First-principles data

B1 InN (-2.4% biaxial strain in the (110) plane, other dimensions held) was studied in HSE (remark: without LO-TO splitting), where its ω<sub>max</sub>(Γ) equals 365 cm-1. Measurements on InN (F-43m) find a highest zone-centre phonon of 457 cm⁻¹ (film, Raman scattering).